First-principles data

Na4GaI5 (C2/m), (100) surface, 13.1 Å film; HSE06; electron affinity (EA): 1.96 eV
NbTe3, isolated sheet; r2SCAN; vacuum work function: 4.95 eV
CdHgTe2 (I-42d), (110) surface, 11.5 Å film; BLYP (remark: doubtful: it includes the strain energy of another functional's geometry); E_surf: 0.12 J/m^2
YPtAg2 (I4/mmm), Mg substituting for Ag, 1 in 18; r2SCAN; energy of substitution: -0.15 eV
HfS8TiZr2 (P1), substitutional Br impurity at the S site (Br_S) (site 8 of 8), on 1 of 16 sublattice sites; r²SCAN+D3(BJ); cell length a: 3.597 Å; b-axis lattice constant: 6.227 Å; c lattice constant: 12.28 Å; ⟨dNN⟩ (dopant site, 3-fold coordination): 2.769 Å; volumetric strain based on volume per atom: 0.608 %
CoMn8 (I4/mmm), (101) facet, slab thickness = 6.2 Å; PBEsol (remark: doubtful); vacuum work function: 4.33 eV
Co2GaHf (P4/mmm), substitutional Al impurity at the Co site (Al_Co), on 1 of 16 sublattice sites; HSE06 (remark: doubtful: the average over energy may be far from the value at the Fermi level itself, and can even change the other way); near-Fermi-level density of states (DOS, window half-width ≈ 0.4 eV): 0.339 states/eV per atom
Cu2SiS3 (Cmc21), (100) surface, 16.2 Å film; HSE06; calculated minimum direct band gap: 2.996 eV; vs experiment: bulk Cu2SiS3 (Cc): band gap 2.56 eV (powder)